First-principles data

Compound & Symmetry & System & Theory & Remark & Result & lab value \\
\hline
Ag5Cl3I2 & Immm & +3% biaxial strain in the (001) plane & PBEsol & - & volume 23 Å³ per atom & - \\
Sb$_2$Se$_3$ & Pnma & (100) plane strained biaxially by +2.25% & PET-OMat-S+D3(BJ) (machine-learned potential) & - & energy relative to the unstrained cell 6.177 meV/atom; mean in-plane stress, positive in tension 1.588 GPa & - \\
Si$_6$GeC$_5$ & P31m & - & PBE & - & volume 12 Å³ per atom & - \\
WGeSn & C2/m & - & MACE-MPA-0 (machine-learned potential) & - & volume 17 Å³ per atom & - \\
Cd2SSe & P-6m2 & +1.2% biaxial strain in the (0001) plane & SevenNet-0 (machine-learned potential) & without LO-TO splitting & highest zone-center phonon frequency 209 cm⁻¹ & - \\
Na$_5$Cl$_4$Br & R-3m & +2.4% biaxial (11-20) strain at constant perpendicular cell length & PBEsol & - & calculated band gap 3.9 eV & - \\
Sn$_3$Pb$_2$Si & Cm & - & r²SCAN & - & density 6.434 g/cm³; mean distance to the nearest neighbour 2.723 Å; lattice constant a 15.27 Å; lattice constant b 4.533 Å; lattice constant c 6.600 Å; β of the conventional cell 115.5 ° & - \\
Ba$_3$Ag$_2$ & R-3 & - & PW91 & - & calculated band gap 0.0 eV & - \\
rock-salt ScS & - & +2% biaxial (001) strain at constant perpendicular cell length & WC & - & calculated band gap 0.0 eV & unstrained ScS (Fm-3m): band gap 0 eV (a metal, no gap) \\
ZnGeTi$_2$O$_6$ & R3 & (0001) plane strained biaxially by -2% & r²SCAN & - & mean electron effective mass 1.79 electron masses & - \\
AlIn$_3$P$_4$ & P-43m & - & PET-OMat-S (machine-learned potential) & - & lowest optical phonon at the zone centre (negative if imaginary) 64.53 cm⁻¹ & - \\
CoNiGeSi & Pm & (001) plane strained biaxially by -1% & LDA & - & lattice constant a 5.142 Å; lattice constant b 3.172 Å; lattice constant c 11.65 Å; density 7.633 g/cm³; mean distance to the nearest neighbour 2.260 Å; shortest distance from Ni to its first shell of neighbours 2.232 Å & - \\